Calculated properties

crystal  symmetry  system  functional  remark  result  lab value
TiSSe  -  2D sheet, using the ZrSSe cell parameters  PBEsol  -  calculated E$_{g}$ (direct) 0.379 eV  -
CuInCl4  P2/m  -  PET-OMAD-S+D3(BJ) (machine-learned potential)  -  formation energy -0.90 eV/atom  -
rutile titanium dioxide  -  biaxially strained by -1.2% in the (001) plane  PBEsol  -  mean atomic volume 10.2 Å3/atom  unstrained TiO2 (P42/mnm): volume = 10.40 Å³/atom (diffraction)
H-lanthanum borate  #11  uniaxial [001] strain of +1%  PBE  without LO-TO splitting  ω$_{max}$(Γ) 1233 cm⁻¹  -
trigonal WSiC$_{2}$  #156  under +4.5% shear between [1-100] and [0001]  PBE+SOC  -  mean density of states in a window of roughly ±0.2 eV centred on E$_{F}$ 0.317 states/eV per atom  -
rhombohedral Sn$_{3}$SiO$_{8}$  #148  biaxially strained by +1.5% in the (10-10) plane  HSE06@PBE  -  calculated bandgap energy 2.22 eV  -
orthorhombic TiPtSi  #62  +1.6% biaxial strain in (001), no Poisson relaxation  r2SCAN  -  calculated bandgap energy 0.00 eV  -
InGa5As6  Cm  -  PET-MAD-S 1.6 (machine-learned potential)  -  formation energy -0.41 eV/atom  -
rhombohedral HfSiC$_{2}$  #160  pressurized to 9 GPa  PBE  -  mean atomic volume 12.7 Å3/atom  -
cubic hafnium silicate  #216  uniaxial [111] strain of -3.6%  PET-OMat-S (machine-learned potential)  -  E(ε) − E(0) 7.237 meV per atom; uniaxial tensile stress (negative in compression) -2.693 GPa  -
monoclinic Pt$_{3}$NiGe$_{2}$Si$_{2}$  #6  uniaxial [001] strain of -2.4%  PET-OMat-S (machine-learned potential)  -  mean atomic volume 15.2 Å3/atom  -
RbKPb2Cl6  P4/mmm  -  HSE06  -  calculated E$_{g}$ (direct) 2.344 eV  -
trigonal NaLi$_{2}$H$_{3}$  #164  uniaxial ε_[11-20] = +2%, ε$_{⊥}$ = 0  WC  -  calculated bandgap energy 3.59 eV  -
Sr8Rh2Co3  P4mm  -  PBE  -  mean atomic volume 30.9 Å3/atom  -
GeZrO4  Pmn21  -  r2SCAN  -  mean atomic volume 11.1 Å3/atom  GeZrO4 (I41/a): volume = 10.41 Å³/atom (diffraction)
monoclinic FeCo$_{2}$Pd  #10  -  optB86b-vdW  -  net magnetization 1.60 μ_B/atom  -